We ran CHGNet 0.3.0 (machine-learned potential) on Hf2TiMoO8 in #3 and found that its arithmetic mean of the Voigt and Reuss shear moduli is 32.21 GPa, its isotropic Young's modulus in the Voigt–Reuss–Hill (VRH) scheme is 89.93 GPa, its Poisson's ratio ν<sub>H</sub> in the Hill approximation is 0.396, its v<sub>L</sub> (polycrystal) is 5.362 km s⁻¹, its aggregate shear-wave velocity V<sub>S</sub> is 2.226 km s⁻¹ and its elastic Debye temperature θ<sub>D</sub> is 315.8 K.

We ran DFT-PBE on 2H-SiGe and found that its arithmetic mean of the Voigt and Reuss shear moduli is 55.75 GPa, its isotropic Young's modulus in the Voigt–Reuss–Hill (VRH) scheme is 133.7 GPa, its ΔE relative to Imm2 is 21.77 meV per atom, its Poisson's ratio ν<sub>H</sub> in the Hill approximation is 0.199 and its empirical Vickers hardness estimate is 8.418 GPa.

When Hf<sub>3</sub>CN<sub>2</sub> in C2/m, monoclinic is calculated with PET-MAD-S 1.6 (machine-learned potential), the arithmetic mean of the Voigt and Reuss shear moduli is 156.3 GPa, the isotropic Young's modulus in the Voigt–Reuss–Hill (VRH) scheme is 379.2 GPa, the Poisson's ratio ν<sub>H</sub> in the Hill approximation is 0.213, the v<sub>L</sub> (polycrystal) is 5.670 km s⁻¹, the aggregate shear-wave velocity V<sub>S</sub> is 3.422 km s⁻¹ and the elastic Debye temperature θ<sub>D</sub> is 492.9 K.

We ran PBE+D4 on wurtzite InSb in P63mc (started as Cmc21) (remark: doubtful) and found that its arithmetic mean of the Voigt and Reuss shear moduli is 18.03 GPa, its isotropic Young's modulus in the Voigt–Reuss–Hill (VRH) scheme is 47.32 GPa, its C<sub>11</sub> is 67.32 GPa, its C<sub>12</sub> is 34.42 GPa, its C<sub>13</sub> is 22.48 GPa and its C<sub>33</sub> is 84.71 GPa. When InSb (zincblende, F-43m) is measured, the shear modulus is 24.2 GPa (isotropic polycrystal average) and the Young's modulus is 61.9 GPa (isotropic polycrystal average).

We ran PET-OMat-S (machine-learned potential) on La<sub>2</sub>Co<sub>2</sub>AlAs in P4mm, tetragonal and found that its arithmetic mean of the Voigt and Reuss shear moduli is 24.17 GPa, its isotropic Young's modulus in the Voigt–Reuss–Hill (VRH) scheme is 62.82 GPa, its C<sub>11</sub> is 114.7 GPa, its C<sub>12</sub> is 39.31 GPa, its C<sub>13</sub> is 35.89 GPa and its C<sub>33</sub> is 53.71 GPa.

When Hf3ZrC4 in Pm-3m is calculated with MACE-MPA-0 (machine-learned potential), the arithmetic mean of the Voigt and Reuss shear moduli is 199.9 GPa, the isotropic Young's modulus in the Voigt–Reuss–Hill (VRH) scheme is 485.6 GPa, the C<sub>11</sub> is 555.7 GPa, the C<sub>12</sub> is 147.4 GPa, the C<sub>44</sub> is 197.2 GPa and the Poisson's ratio ν<sub>H</sub> in the Hill approximation is 0.214.

We ran PET-MAD-S 1.6 (machine-learned potential) on sodium yttrium fluoride in R-3m, rhombohedral and found that its arithmetic mean of the Voigt and Reuss shear moduli is 36.83 GPa, its isotropic Young's modulus in the Voigt–Reuss–Hill (VRH) scheme is 91.10 GPa, its C<sub>11</sub> is 142.5 GPa, its C<sub>12</sub> is 46.40 GPa, its C<sub>13</sub> is 25.78 GPa and its C<sub>33</sub> is 72.98 GPa.

We ran DFT (LDA) on cuprite (copper(I) oxide) and found that its arithmetic mean of the Voigt and Reuss shear moduli is 2.05 GPa, its isotropic Young's modulus in the Voigt–Reuss–Hill (VRH) scheme is 6.12 GPa, its C<sub>11</sub> is 150.7 GPa, its C<sub>12</sub> is 135.4 GPa and its C<sub>44</sub> is 0.48 GPa. Experiment gives it a shear modulus of 10.35 GPa (cuprite), a Young's modulus of 30.12 GPa, a C11 of 121 GPa (cuprite, simple cubic, quoted earlier experiment), a C12 of 108.6 GPa (cuprite, 293 K) and a C44 of 10.9 GPa (cubic).

When SnSi<sub>7</sub>C<sub>8</sub> in Pm, monoclinic is calculated with SevenNet-0 (machine-learned potential), the arithmetic mean of the Voigt and Reuss shear moduli is 112.3 GPa, the isotropic Young's modulus in the Voigt–Reuss–Hill (VRH) scheme is 283.9 GPa, the Poisson's ratio ν<sub>H</sub> in the Hill approximation is 0.264, the empirical Vickers hardness estimate is 16.96 GPa, the v<sub>L</sub> (polycrystal) is 9.596 km s⁻¹ and the aggregate shear-wave velocity V<sub>S</sub> is 5.435 km s⁻¹.

When Pb4SSeTe2 in C2/m is calculated with PET-OMat-S (machine-learned potential), the arithmetic mean of the Voigt and Reuss shear moduli is 22.36 GPa, the isotropic Young's modulus in the Voigt–Reuss–Hill (VRH) scheme is 57.09 GPa, the Poisson's ratio ν<sub>H</sub> in the Hill approximation is 0.276, the v<sub>L</sub> (polycrystal) is 3.049 km s⁻¹, the aggregate shear-wave velocity V<sub>S</sub> is 1.695 km s⁻¹ and the elastic Debye temperature θ<sub>D</sub> is 177.3 K.

We ran DFT-PBEsol on K<sub>2</sub>TaPO<sub>6</sub> in Fm-3m, cubic and found that its arithmetic mean of the Voigt and Reuss shear moduli is 155.7 GPa, its isotropic Young's modulus in the Voigt–Reuss–Hill (VRH) scheme is 378.1 GPa, its C<sub>11</sub> is 417.4 GPa, its C<sub>12</sub> is 121.8 GPa and its C<sub>44</sub> is 161.2 GPa.

When BTO in Pm-3m, cubic (at the lattice parameters of PbTiO<sub>3</sub>) is calculated with DFT (LDA), the arithmetic mean of the Voigt and Reuss shear moduli is 143.5 GPa, the isotropic Young's modulus in the Voigt–Reuss–Hill (VRH) scheme is 358.8 GPa, the C<sub>11</sub> is 425.4 GPa, the C<sub>12</sub> is 146.1 GPa and the C<sub>44</sub> is 146.1 GPa. When unstrained BaTiO3 (cubic, Pm-3m) is measured, the Young's modulus is 120 GPa (ceramic, above Tc), the C11 is 214 GPa, the C12 is 140 GPa and the C44 is 108 GPa (single crystal, paraelectric phase). When unstrained BaTiO3 (tetragonal, P4mm) is measured, the shear modulus is 67 GPa (polycrystal, 293 K).

When CuAu-ordered InGaSb<sub>2</sub> is calculated with PET-OMAD-S (machine-learned potential), the arithmetic mean of the Voigt and Reuss shear moduli is 22.52 GPa, the isotropic Young's modulus in the Voigt–Reuss–Hill (VRH) scheme is 57.39 GPa, the C<sub>11</sub> is 77.15 GPa, the C<sub>12</sub> is 15.87 GPa, the C<sub>13</sub> is 32.76 GPa and the C<sub>33</sub> is 64.38 GPa.

When platinum is calculated with EAM (force field), the arithmetic mean of the Voigt and Reuss shear moduli is 62.13 GPa, the isotropic Young's modulus in the Voigt–Reuss–Hill (VRH) scheme is 173.6 GPa, the C<sub>11</sub> is 341.8 GPa, the C<sub>12</sub> is 250.0 GPa, the C<sub>44</sub> is 76.09 GPa and the Poisson's ratio ν<sub>H</sub> in the Hill approximation is 0.397. As measured, it has a shear modulus of 64.2 GPa, a Young's modulus of 170 GPa (polycrystal, wire), a C11 of 346.7 GPa (cubic, single crystal), a C12 of 254 GPa (extrapolated to 0 K), a C44 of 73.4 GPa (single crystal, 300 K, inelastic X-ray scattering) and a Poisson's ratio of 0.39 (298 K, annealed).

When Li6MoO6 in R-3 is calculated with DFT-PBE, the arithmetic mean of the Voigt and Reuss shear moduli is 48.85 GPa, the isotropic Young's modulus in the Voigt–Reuss–Hill (VRH) scheme is 124.1 GPa, the C<sub>11</sub> is 143.9 GPa, the C<sub>12</sub> is 66.88 GPa and the C<sub>13</sub> is 59.59 GPa.

We ran DFT-PBE on BaCd<sub>2</sub>Sb<sub>2</sub> in P-3m1, trigonal and found that its arithmetic mean of the Voigt and Reuss shear moduli is 16.61 GPa, its isotropic Young's modulus in the Voigt–Reuss–Hill (VRH) scheme is 43.18 GPa, its C<sub>11</sub> is 67.96 GPa, its C<sub>12</sub> is 22.53 GPa, its C<sub>13</sub> is 21.45 GPa and its C<sub>33</sub> is 57.54 GPa.

When SnGeO4 in P-421m is calculated with DFT-r2SCAN, the arithmetic mean of the Voigt and Reuss shear moduli is 118.1 GPa, the isotropic Young's modulus in the Voigt–Reuss–Hill (VRH) scheme is 301.2 GPa, the C<sub>11</sub> is 283.0 GPa, the C<sub>12</sub> is 174.1 GPa, the C<sub>13</sub> is 161.3 GPa and the C<sub>33</sub> is 507.4 GPa.

When In5AlPSb5 in Cm is calculated with MACE-MPA-0 (machine-learned potential), the arithmetic mean of the Voigt and Reuss shear moduli is 18.64 GPa, the isotropic Young's modulus in the Voigt–Reuss–Hill (VRH) scheme is 49.07 GPa, the Poisson's ratio ν<sub>H</sub> in the Hill approximation is 0.316, the empirical Vickers hardness estimate is 2.815 GPa, the v<sub>L</sub> (polycrystal) is 3.662 km s⁻¹ and the aggregate shear-wave velocity V<sub>S</sub> is 1.900 km s⁻¹.

When SrSnHf<sub>2</sub>O<sub>6</sub> in P4/mmm, tetragonal is calculated with DFT-PBEsol, the arithmetic mean of the Voigt and Reuss shear moduli is 94.32 GPa, the isotropic Young's modulus in the Voigt–Reuss–Hill (VRH) scheme is 240.6 GPa, the C<sub>11</sub> is 363.1 GPa, the C<sub>12</sub> is 87.25 GPa and the C<sub>13</sub> is 85.28 GPa.

When NbSiC2 in P3m1 is calculated with PET-MAD-S 1.6 (machine-learned potential), the arithmetic mean of the Voigt and Reuss shear moduli is 103.2 GPa, the isotropic Young's modulus in the Voigt–Reuss–Hill (VRH) scheme is 263.8 GPa, the C<sub>11</sub> is 351.1 GPa, the C<sub>12</sub> is 90.32 GPa, the C<sub>13</sub> is 126.0 GPa and the C<sub>33</sub> is 409.8 GPa.

When In4P3Sb in P3m1 is calculated with DFT-PBE, the arithmetic mean of the Voigt and Reuss shear moduli is 24.22 GPa, the isotropic Young's modulus in the Voigt–Reuss–Hill (VRH) scheme is 62.75 GPa, the C<sub>11</sub> is 84.01 GPa, the C<sub>12</sub> is 39.67 GPa, the C<sub>13</sub> is 27.30 GPa and the C<sub>33</sub> is 104.0 GPa.

When CdZn<sub>4</sub>S<sub>5</sub> in I-4m2, tetragonal is calculated with Stillinger-Weber (force field), the arithmetic mean of the Voigt and Reuss shear moduli is 26.15 GPa, the isotropic Young's modulus in the Voigt–Reuss–Hill (VRH) scheme is 70.30 GPa, the C<sub>11</sub> is 120.8 GPa, the C<sub>12</sub> is 49.03 GPa, the C<sub>13</sub> is 58.07 GPa and the C<sub>33</sub> is 104.1 GPa.

We ran PET-OMAD-S (machine-learned potential) on Cu<sub>3</sub>CS in Pmmm, orthorhombic and found that its arithmetic mean of the Voigt and Reuss shear moduli is 28.91 GPa and its isotropic Young's modulus in the Voigt–Reuss–Hill (VRH) scheme is 80.11 GPa.

When ZrVN<sub>2</sub> in P4/mmm, tetragonal is calculated with MACE-MPA-0 (machine-learned potential), the arithmetic mean of the Voigt and Reuss shear moduli is 100.7 GPa, the isotropic Young's modulus in the Voigt–Reuss–Hill (VRH) scheme is 263.7 GPa, the C<sub>11</sub> is 364.9 GPa, the C<sub>12</sub> is 171.3 GPa, the C<sub>13</sub> is 144.4 GPa and the C<sub>33</sub> is 421.3 GPa.